{"formula": "Ga4Mo", "sg": "Immm, #71", "case": "under 4 GPa", "xc": "GGA-PBEsol", "volume [Å³ per atom]": 16.3}
{"formula": "Pb6S3Se2Te", "sg": "P4/mmm", "case": "at 2 GPa", "xc": "GGA-PBE", "volume [Å³ per atom]": 29.0}
{"formula": "Cd2ReC2", "sg": "Imm2", "xc": "PET-OMat-S (machine-learned potential)", "volume [Å³ per atom]": 19.0}
{"formula": "SiSn", "sg": "P-6m2", "xc": "GGA-PBE", "volume [Å³ per atom]": 27.8}
{"formula": "SnGe2O6", "sg": "C222, #21", "case": "under 5 GPa", "xc": "PET-OMAD-S (machine-learned potential)", "volume [Å³ per atom]": 16.9}
{"formula": "NbTaP2", "sg": "Pmm2, #25", "xc": "PET-MAD-S 1.6 (machine-learned potential)", "volume [Å³ per atom]": 15.9}
{"formula": "Al4NiCoRu2", "sg": "Cmmm, #65", "xc": "r²SCAN", "volume [Å³ per atom]": 12.5}
{"formula": "AlGa3N4", "sg": "P3m1, #156", "case": "uniaxial strain ε = -1.6% along [0001]", "xc": "PBEsol+D3", "volume [Å³ per atom]": 11.0}
{"formula": "Sb2Te3", "sg": "R-3m, #166", "measured": "volume 31.24 Å³/atom (diffraction)", "xc": "MACE-MPA-0+D3(BJ) (machine-learned potential)", "volume [Å³ per atom]": 31.5}
{"formula": "HfTi2CN2", "sg": "I4mm", "xc": "MACE-MPA-0 (machine-learned potential)", "volume [Å³ per atom]": 10.6}
{"formula": "SnPb2Se2Te", "sg": "I4/mmm, #139", "xc": "MACE-MPA-0 (machine-learned potential)", "volume [Å³ per atom]": 31.0}
{"formula": "Pd8Ge3Si", "sg": "Pmm2, #25", "xc": "GGA-PBEsol", "volume [Å³ per atom]": 14.4}
{"formula": "Re3B", "sg": "Cmcm", "case": "-1.6% uniaxial strain along [100]", "measured": "unstrained Re3B (Cmcm): volume 12.21 Å³/atom (diffraction)", "xc": "PET-OMat-S (machine-learned potential)", "volume [Å³ per atom]": 12.5}
{"formula": "Ti8Mo4CN3", "sg": "P-3m1", "case": "at 8 GPa", "xc": "GGA-PBEsol", "volume [Å³ per atom]": 12.4}
{"formula": "BiI2", "sg": "I4/mmm, #139", "xc": "PBE+D3(BJ)", "volume [Å³ per atom]": 33.6}
{"formula": "ZrPbO2Se", "sg": "P4mm, #99", "case": "(100) biaxial strain, ε = -2%", "xc": "GGA-PBE", "volume [Å³ per atom]": 19.6}